- Ag1 Na1 O1 (space group I4/mmm, #139), under uniaxial strain of -1% in the [001] direction: PET-MAD-S 1.6 (machine-learned potential) cell volume per atom 17 Å^3/atom; vs experiment: unstrained Ag1 Na1 O1 (I4/mmm): volume = 17.43 Å³/atom (diffraction)
- HfTaSe4 (space group P2/m): LDA (remark: doubtful: it includes the strain energy of another functional's geometry) formation enthalpy -1.1 eV per atom
- As1 Ga1 In1 N1 (space group P3m1, #156): PBE formation enthalpy 0.2 eV per atom
- FeOCl-type TiNBr, under uniaxial strain of -3% in the [001] direction: PBE+D3(BJ) length of lattice vector a 3.352 angstrom, cell parameter along the b axis 3.935 angstrom, c-axis lattice parameter 8.017 angstrom, crystallographic density D_x 4.452 g cm⁻³, mean nearest-neighbour distance 2.198 angstrom, shortest N–neighbor distance in the first coordination shell 2.002 angstrom; vs experiment: TiNBr (Pmmn): a = 3.927, b = 3.349, c = 8.332 Å (on the paper's own axes)
- BaSbCl (space group Cc), +0.5% uniaxial strain along [010]: SevenNet-0+D3(BJ) (machine-learned potential) (remark: doubtful: it relaxed to a cell whose proportions differ from the given one's by over 8%; without LO-TO splitting) ω_max(Γ) 175 cm^-1
- Pb1 Si1 Sn2 (space group P21/m, #11): MACE-MPA-0 (machine-learned potential) bulk modulus 35 GPa
- Al3 As2 Sb1 (space group I-4m2, #119): LDA formation enthalpy -0.4 eV per atom
- O8 P4 Zr7 (space group P-1, #2), under uniaxial strain of +1% in the [010] direction: r2SCAN length of lattice vector a 6.464 angstrom, cell parameter along the b axis 6.806 angstrom, c-axis lattice parameter 7.777 angstrom, crystallographic density D_x 4.799 g cm⁻³, mean nearest-neighbour distance 2.202 angstrom, shortest P–neighbor distance in the first coordination shell 2.546 angstrom